Crystal  Space group  Case  Theory  Remark  Calculated band gap [eV]  experiment
K2PbSTe  P2_1/m  -  DFT-HSE06  -  1.66  -
NbRhCu4  F-43m  at 9 GPa  HSE12  -  0.00  -
YTiIr2Al  I-4m2  -  DFT-r2SCAN  -  0.00  -
N3YZr2  I4/mmm  -1% biaxial strain in the (001) plane  r2SCAN+SOC  -  0.00  -
ordered In0.5Al0.5Sb  P-4m2  +1.6% biaxial strain in the (001) plane, other dimensions held  DD-RSH-CAM  doubtful: the k-mesh, or the interpolation on it, may be too coarse  0.85  -
CTa2  R-3m  -  r2SCAN+D3(BJ)+SOC  -  0.00  CTa2 (hexagonal): band gap = 0 eV (metallic, no gap)
CsMgBr3  P63/mmc  on the lattice of CsMgCl3  DFT (LDA)  -  4.17  -
pyrite-type O2Zn  -  +1% biaxial strain in the (110) plane, other dimensions held  r2SCAN+D4  -  2.83  O2Zn (Pa-3): band gap = 4.6 eV (nanostructure, optical absorption)
Pb2S2Se4Te  C2  -  DFT (LDA)  -  0.00  -
Ba4MgS5  R-3m  -  DSH  -  3.68  -
CdZn6S7  R3m  +5.4% shear strain between [11-20] and [0001]  rMS-RPBEl  -  1.97  -
α-PbO2-type GeO2  Pbcn  +5.4% shear strain between [001] and [010]  AM05  -  1.38  unstrained GeO2 (amorphous): optical gap = 5.6 eV (absorption edge, fused glass)
Cr3V  Fm-3m  -  DFT-HSE06  -  0.00  -
Co3Ga2B2  Cmmm  -  DFT-HSE06  -  0.00  -
InLi2Pt  P4/mmm  on the lattice of PtAu2In  DFT-PBEsol  -  0.00  -
BaTe  Pm-3m  -  TASK  -  2.00  -
AlCaCu2  P6_3/mmc  on the lattice of BaCu2Al  DFT-HSE06  -  0.00  -
BiK2LaTe4  P2/m  -  DFT-r2SCAN  -  1.79  -
La4N2S3  C2/c  -1.5% uniaxial strain along [010]  DFT-HSE06  -  2.58  -
AuCs2H6Sc  Cm  -  DFT-r2SCAN  -  2.56  -
GaAlB2N4  Amm2  -2.25% biaxial strain in the (001) plane  DD-r2SCANH  -  4.87  -
SrGeP2O8  C2/m  +1% uniaxial strain along [010]  DFT (LDA)  -  4.23  -
AlAs2Ga5Sb4  P3m1  -  HSE12+SOC  -  0.00  -
Br2CaCd  R-3m  -  HISS  -  2.05  -
ordered Cs0.5Li2.5Bi  P3m1  -  DFT-r2SCAN  -  0.17  -
chalcopyrite AlCuTe2  -  -  WC  -  1.08  band gap = 2.18 eV (single crystal, 80 K, absorption edge from transmission and reflection)
Ni3WB4  Cm  -  DFT-HSE06  -  0.00  -
Ba4Si3O10  I4/mmm  -  GW (G₀W₀@PBEsol)  -  3.99  -
ZnHfN2  P3m1  -  PBEsol+SOC  -  2.16  -
Ga6InP7  I-4m2  -  DFT (LDA)  -  1.28  -
CsN4RbV2  F-43m  -  PBE0+SOC  -  1.90  -
CdSSeZn  Cm  +0.5% biaxial strain in the (001) plane  DFT-r2SCAN  -  1.59  Cd0.5Zn0.5S0.5Se0.5 (wurtzite, P63mc): band gap = 2.45 eV (film, 300 K, optical transmission)